| crystal | space group | system | theory | remark | result | experimental value |
|---|---|---|---|---|---|---|
| ordered Si0.5Ge0.25Sn0.25 | P-4m2, tetragonal | -1% equibiaxial strain in (001) | PET-MAD-S 1.6 (machine-learned potential) | without LO-TO splitting | highest-frequency Γ mode without LO–TO splitting 384 cm^-1 | - |
| IGZO (InGaZnO4) | R3m, rhombohedral | +0.8% equibiaxial strain in (0001) | RPBE | doubtful | harmonic average of the effective mass of holes over crystal directions 1.127 m_0 | - |
| RhCo3Ni4Al8 | P4/mmm, tetragonal | - | LDA | - | mean atomic volume 11.4 Å^3/atom | - |
| MgRuSn4 | I4/mcm | - | PET-OMat-S (machine-learned potential) | - | mean atomic volume 22.3 Å^3/atom | volume 21.21 Å³/atom (diffraction) |
| ordered HfRuAs0.5P0.5 | P-6, hexagonal | - | LDA | - | density of states within about 0.4 eV of the Fermi energy 0.475 states/eV per atom | - |
| wurtzite zinc sulphide | P63mc, hexagonal | wurtzite starting geometry | r²SCAN | without LO-TO splitting | highest-frequency Γ mode without LO–TO splitting 339 cm^-1 | ZnS (F-43m): highest zone-centre phonon 278 cm⁻¹ (at 16 K, by Raman scattering) |
| YInGa2O6 | P-3m1, trigonal | - | vdW-DF | - | effective mass of electrons 0.28 m_0 | - |
| B2 AlRu | - | uniaxial [111] strain of -3%, laterally clamped | SevenNet-l3i5 (machine-learned potential) | - | lowest optical-branch frequency at the BZ center (negative for an imaginary mode) 241.6 cm^-1 | - |
| ordered Li4Sr0.5Ca0.5B2O6 | P2/m, monoclinic | - | SCAN | doubtful: it includes the strain energy of another functional's geometry | ΔEf -2.68 eV/atom | - |
| HfTiN | Pm | - | PBEsol | - | mean atomic volume 13.5 Å^3/atom | - |
| vanadium(III) oxybromide (VOBr) | - | isolated sheet, +4% in-plane biaxial strain | PBEsol | - | total magnetic moment per atom 0.67 μB per atom | - |
| PtNiSi2 | Pm, monoclinic | - | SCAN | - | density of states within about 0.4 eV of the Fermi energy 0.280 states/eV per atom | - |
| Ag7In3 | C2 | - | PBEsol | - | density of states within about 0.2 eV of the Fermi energy 0.265 states/eV per atom | - |
| CsHgSb | P63/mmc, hexagonal | - | PBE | doubtful | c13 6.14 GPa; c33 24.14 GPa; c44 7.64 GPa | - |
| Ba2Ag2PBi | P-6m2, hexagonal | ε_biax = +1.5% in the (11-20) plane, all other strains zero | PBEsol | doubtful | density of states within about 0.2 eV of the Fermi energy 0.091 states/eV per atom; elastic strain energy 3.927 meV atom⁻¹ | - |
| SnSSe | Cc, monoclinic | - | GLLB-SC | doubtful | harmonic average of the effective mass of holes over crystal directions 0.679 m_0 | - |